First-principles data

According to r2SCAN+rVV10, GaYCa2Te5 (#36) has a cell volume per atom of 31.0 Å^3/atom.
According to r2SCAN+rVV10, TbFrTe2 (#166) has a cell volume per atom of 39.8 Å^3/atom.
According to DFT-r2SCAN, AgIrSr4 (#15) has a cell volume per atom of 35.0 Å^3/atom.
According to DFT-r2SCAN, AmAcB12 (#123) has a cell volume per atom of 10.4 Å^3/atom.
At the DFT-r2SCAN level, MoW2V (#216) shows a cell volume per atom of 15.2 Å^3/atom.
According to DFT-r2SCAN, CuAgAsO4 (#82) has a cell volume per atom of 13.5 Å^3/atom.
At the r2SCAN+rVV10 level, C5H4INO (#14) shows a cell volume per atom of 12.8 Å^3/atom. Experimentally, C5H4INO (P21/c) has a volume of 13.63 Å³/atom (295 K, diffraction).
According to DFT-r2SCAN, NbFeSn2 (I4mm) has a cell volume per atom of 19.8 Å^3/atom.
According to DFT-r2SCAN, PbPt2Li4Ge (#115) has a cell volume per atom of 15.2 Å^3/atom.
According to DFT-r2SCAN, Zn5Au2Ru (#139) has a cell volume per atom of 14.6 Å^3/atom.
According to DFT-r2SCAN, Zn2SrF7 (#65) has a cell volume per atom of 12.3 Å^3/atom.
According to DFT-r2SCAN, Zr5Sb3 (#62) has a cell volume per atom of 22.8 Å^3/atom.
According to DFT-r2SCAN, SnGa2Pt3 (#11) has a cell volume per atom of 18.1 Å^3/atom.
According to r2SCAN+rVV10, Ga2RaBr6 (#146) has a cell volume per atom of 36.1 Å^3/atom.
According to r2SCAN+rVV10, C12H10Co2O11S2 (#15) has a cell volume per atom of 10.2 Å^3/atom. Experiment gives it a volume of 10.50 Å³/atom (173 K, diffraction).
At the DFT-r2SCAN level, NiMn3 (#123) shows a cell volume per atom of 13.5 Å^3/atom.
At the DFT-r2SCAN level, In3AuPd12 (#123) shows a cell volume per atom of 15.8 Å^3/atom.
At the DFT-r2SCAN level, Al2PtPd (#225) shows a cell volume per atom of 14.3 Å^3/atom.
At the r2SCAN+U+rVV10 level, Mg4NiO6H2 (#164) shows a cell volume per atom of 8.7 Å^3/atom.
At the DFT-r2SCAN level, La2Ni4Ga3 (Cmce) shows a cell volume per atom of 16.7 Å^3/atom.
At the DFT-r2SCAN level, In2ScLa9 (#123) shows a cell volume per atom of 33.2 Å^3/atom.
According to r2SCAN+rVV10, NpAc2K2S6 (#12) has a cell volume per atom of 31.7 Å^3/atom.
At the DFT-r2SCAN level, Ru4ThSb12 (#204) shows a cell volume per atom of 23.8 Å^3/atom.
According to r2SCAN+U, MgMnP2O7 (P-1) has a cell volume per atom of 11.0 Å^3/atom.
At the DFT-r2SCAN level, Os2Cs2OF10 (#13) shows a cell volume per atom of 17.6 Å^3/atom.
According to DFT-r2SCAN, AuTi6Sb2 (#189) has a cell volume per atom of 18.4 Å^3/atom.
At the DFT-r2SCAN level, Sn2AuMg8 (#71) shows a cell volume per atom of 21.9 Å^3/atom.
According to r2SCAN+U+rVV10, InMnTlI4 (#11) has a cell volume per atom of 39.5 Å^3/atom.
According to DFT-r2SCAN, La2SiP4 (#11) has a cell volume per atom of 23.0 Å^3/atom.
According to DFT-r2SCAN, Ca4TlPbN2 (Amm2) has a cell volume per atom of 22.2 Å^3/atom.
According to r2SCAN+U, Ba2NdCu3O6 (P4/mmm) has a cell volume per atom of 15.1 Å^3/atom.
According to DFT-r2SCAN, PtNi6B3 (#11) has a cell volume per atom of 9.8 Å^3/atom.